Computed values

DFT (r2SCAN) gives Y2BiSe (P63/mmc, no. 194) a formation energy of -1.48 eV/atom.
r2SCAN+U predicts that Sr2YMnO5 (C2/m) has a formation energy of -3.06 eV/atom.
r2SCANh predicts that Mo2O3 (R-3c, no. 167) has a formation energy of -1.86 eV/atom.
DFT (r2SCAN) gives Mn2PdGa8 (P4/mmm) a formation energy of -0.21 eV/atom.
r2SCAN+U gives GaV2O5 (P-1, no. 2) a formation energy of -2.40 eV/atom.
DFT (r2SCAN) gives Ho4Ga2AlSi2 (C2/m) a formation energy of -0.76 eV/atom.
DFT (r2SCAN) predicts that Ag2HfO3 (R-3c, no. 167) has a formation energy of -1.95 eV/atom.
DFT (r2SCAN) gives Fe4Co3Ni (P4/mmm, no. 123) a formation energy of -0.15 eV/atom.
DFT (r2SCAN) predicts that Sc3PbB (Pm-3m) has a formation energy of -0.63 eV/atom.
DFT (r2SCAN) gives Lu3Fe2Si3 (Cmcm, no. 63) a formation energy of -0.65 eV/atom.
DFT (r2SCAN) predicts that Na2HfGeO5 (Pna21, no. 33) (non-spin-polarized) has a formation energy of -2.52 eV/atom.
DFT (r2SCAN) predicts that FeCo5Ga6 (Immm, no. 71) has a formation energy of -0.14 eV/atom.
DFT (r2SCAN) gives AgBI4 (Cmcm, no. 63) a formation energy of -0.09 eV/atom.
DFT (r2SCAN) predicts that MnN (Fm-3m, no. 225) (non-spin-polarized) has a formation energy of 0.16 eV/atom.
DFT (r2SCAN) predicts that K2ReCl2F4 (P42/mnm) has a formation energy of -2.38 eV/atom.
r2SCAN+rVV10 predicts that NaBaB11C (Imm2, no. 44) has a formation energy of -0.31 eV/atom.
DFT (r2SCAN) gives CsAgI2 (I4/mcm) a formation energy of -1.04 eV/atom.
DFT (r2SCAN) gives Zn2HfO4 (C2/m, no. 12) a formation energy of -2.52 eV/atom.
DFT (r2SCAN) gives K2Na2CdP2 (R-3m, no. 166) a formation energy of -0.43 eV/atom.
r2SCAN+rVV10 gives Au3Sb4 (P2/m) (no spin) a formation energy of 0.11 eV/atom.
r2SCAN+U+rVV10 predicts that Fe7Si3O10(OH)8 (P1, no. 1) has a formation energy of -1.80 eV/atom.
r2SCAN+U predicts that AgNiFeSnO5 (Pmn21) has a formation energy of -1.42 eV/atom.
r2SCAN+U gives rutile HfO2 (P42/mnm) a formation energy of -3.86 eV/atom. In experiments on HfO2 (P21/c), the formation enthalpy is -1145 kJ/mol, or -3.955 eV/atom (298 K, Barin thermochemical tables).
DFT (r2SCAN) predicts that Zr5W9B9 (Cmcm, no. 63) (non-spin-polarized) has a formation energy of -0.57 eV/atom.